DFT results

We ran AM05 on LiTaF3 [P63/mmc] and found that its density of states within about 0.2 eV of the Fermi level is 0.903 states/eV per atom.
We ran LDA on Zr6Al2CO [C2/m, monoclinic] (under biaxial strain of +2.4% in the (001) plane, other dimensions fixed) and found that its density of states within about 0.2 eV of the Fermi level is 0.638 states/eV per atom, its energy relative to the unstrained cell is 19.24 meV/atom and its mean in-plane stress, positive in tension is 7.226 GPa.
We ran PBE on Ba4HfZrTi2O12 [Amm2] (+2% biaxial strain in the (100) plane) and found that its energy relative to the unstrained cell is 8.315 meV/atom and its mean in-plane stress, positive in tension is 4.424 GPa.
When MoVS4 [P-6m2, hexagonal] (2 GPa) is calculated with rev-vdW-DF2, the calculated band gap is 0.00 eV.
When Ga5P3As2 [R3m, rhombohedral] is calculated with PBEsol, the calculated band gap is 1.09 eV. In experiments on GaAs0.4P0.6 (alloy, F-43m), the band gap is 2.1 eV (300 K).
When LuIn3 [Pm-3m, cubic] (biaxial ε∥ = -3.6%, (001) plane) is calculated with rev-vdW-DF2, the density of states within about 0.2 eV of the Fermi level is 0.438 states/eV per atom, the energy relative to the unstrained cell is 23.55 meV/atom and the mean in-plane stress, positive in tension is -4.461 GPa.
When wurtzite BN (biaxial ε∥ = -0.75%, (0001) plane) is calculated with PBE, the electron effective mass is 0.42 electron masses.
When IrCo3Si4 [R3] is calculated with MACE-MPA-0 (machine-learned potential), the volume is 11.5 Å³ per atom.